Computed values

HfZrTiN3 [P3m1]
functional: PET-OMat-S (machine-learned potential)
min. optical phonon freq. at Γ (imag. as negative): 118.3 cm^-1

CsCl-type ZrPd
functional: GGA-PBE
electronic DOS in a window of about ±0.2 eV centered on the Fermi energy: 1.218 states/eV per atom
mean Fermi speed: 4.690 10⁵ m/s

AgLiClBr [P3m1]
functional: PBE+D4
min. optical phonon freq. at Γ (imag. as negative): -152.4 cm^-1

MgMnSe2 [P-3m1]
functional: PBE+U
remark: not the ground state
largest local spin magnetic moment μ_spin: 4.462 Bohr magnetons

Ti3Ni3Al2 [Pm]
functional: PET-OMat-S (machine-learned potential)
GH: 32.77 GPa
Young's modulus E in the Hill approximation: 90.59 GPa

NbW3S8 [P-6m2], +2.4% equibiaxial strain in (0001)
functional: PBE+D3(BJ)
atomic volume: 18.4 Å³ per atom

In3GaTeSe3 [P3m1], +2% strain along the [0001] axis, no transverse cell relaxation
functional: PBE+D3(BJ)
electron effective mass: 0.08 m_e

Cu2InAlO4 [P2/m]
functional: GGA-PBEsol
remark: doubtful
mean electronic dielectric constant ε∞: 5.495
long-wavelength refractive index n∞ averaged over polarisation directions: 2.344

NaLiTa2Se6 [R3]
functional: GGA-PBE
theoretical energy gap: 0.67 eV

sphalerite zinc(II) selenide
functional: GGA-PBEsol
lattice parameter along the a axis: 5.638 Å
density: 5.350 g/cm³
mean NN distance: 2.441 Å
shortest Zn–neighbor distance in the first coordination shell: 2.441 Å
distance from zinc to the furthest atom in its first coordination sphere: 2.441 Å
experiment: a = 5.669 Å (300 K), density = 5.26 g/cm³ (300 K)

ZrBr (zirconium(I) bromide) [R-3m], +2.4% equibiaxial strain in (0001)
functional: DFT-LDA
remark: doubtful
electronic DOS in a window of about ±0.2 eV centered on the Fermi energy: 0.176 states/eV per atom

Ni (nickel) [Fm-3m]
functional: optB88-vdW
net spin moment: 0.60 Bohr magnetons per atom
experiment: saturation moment per atom = 0.6 μB (bulk value)

Sr2SnTiO6 [P4/mmm]
functional: r²SCAN
atomic volume: 12.7 Å³ per atom

otavite (cadmium(II) carbonate) [R-3c]
functional: SevenNet-0 (machine-learned potential)
atomic volume: 12.0 Å³ per atom
experiment: volume = 11.39 Å³/atom (diffraction)

GeSi2C2Sn [Cm], +1.5% equibiaxial strain in (100)
functional: GGA-PBE
distance from silicon to the furthest atom in its first coordination sphere: 2.057 Å
strain along the (100) plane normal: -0.590 %

B3 aluminium arsenide
functional: GW (G0W0@PBE)
theoretical Eg^dir: 2.954 eV
experiment: smallest direct gap = 3.02 eV (298 K, at zone centre)